DFT results

Calculations on ZnAuPS4 (I-4) with r²SCAN+rVV10 yield a volume of 21 Å³ per atom.
Calculations on lead titanium tin oxide (PbTi2SnO6) (R3m) with r2SCAN meta-GGA yield a volume of 13 Å³ per atom.
With r2SCAN meta-GGA, we obtain for Ca7MgPd (F-43m) a volume of 38 Å³ per atom.
With r²SCAN+rVV10, we obtain for Ag6Nb7S13F (P63) a volume of 19 Å³ per atom.
Calculations on indium molybdenum selenide (InMo3Se6) (Amm2) with r2SCAN meta-GGA yield a volume of 26 Å³ per atom.
With r2SCAN meta-GGA, we obtain for KGeB6 (Cmce) a volume of 13 Å³ per atom.
Calculations on SiS2F12 (Pnnm) with HSE06+D3 yield a volume of 14 Å³ per atom.
With r2SCAN meta-GGA, we obtain for ScPt2In2 (P63/mmc) a volume of 21 Å³ per atom.
Calculations on KNaAuSb (Pmmn) with r²SCAN+rVV10 yield a volume of 29 Å³ per atom.
With r²SCAN+rVV10, we obtain for BeSiS3 (I-42d) a volume of 18 Å³ per atom.
Calculations on strontium dysprosium oxide (SrDy2O4) (Pnma) with r2SCAN meta-GGA yield a volume of 15 Å³ per atom.
Calculations on the Ta-Re-Au compound Ta2ReAu3 (P4/nmm) with r2SCAN meta-GGA yield a volume of 17 Å³ per atom.
With r2SCAN meta-GGA, we obtain for lead palladium oxide (Pb2Pd3O9) (I23) a volume of 14 Å³ per atom.
With r²SCAN+rVV10, we obtain for zinc zirconate (R-3c) a volume of 12 Å³ per atom.
With r2SCAN meta-GGA, we obtain for nickel aluminum oxide (NiAlO2) (C2/m) a volume of 10 Å³ per atom.
Calculations on Ti2B2C (Cmcm) with r2SCAN meta-GGA yield a volume of 9 Å³ per atom.
Calculations on cobalt manganese sulfide (Co4Mn19S14) (Amm2) with r2SCAN meta-GGA yield a volume of 19 Å³ per atom.
With r2SCAN meta-GGA, we obtain for CaLuHf2N4 (P2/m) a volume of 13 Å³ per atom.
With HSE06 hybrid DFT, we obtain for Be5Si2N6 (P21212) a volume of 8 Å³ per atom.
With HSE06 hybrid DFT, we obtain for lutetium tungsten boride (LuWB4) (Pbam) a volume of 10 Å³ per atom.
Calculations on cesium vanadium selenide (Cs4VSe4) (I41/acd) with r2SCAN meta-GGA yield a volume of 38 Å³ per atom.
With DFT (PBEsol), we obtain for RbSrAsO3 (P213) a volume of 21 Å³ per atom.
Calculations on BaAu2 (P6/mmm) with optB86b-vdW yield a volume of 28 Å³ per atom. Experimentally, it has a volume of 27.44 Å³/atom (diffraction).
Calculations on the Nb-Mo-Al compound NbMo2Al (Cmmm) with r2SCAN meta-GGA yield a volume of 16 Å³ per atom.